formula & symmetry & lab value & theory & highest spin moment of any atom [Bohr magnetons] \\
\hline
rhombohedral chromium silicon telluride & R-3, #148 & ordered moment = 2.86 μB (layered rhombohedral, single crystal, for Cr, 2 K, dc magnetization) & rVV10 & 3.004 \\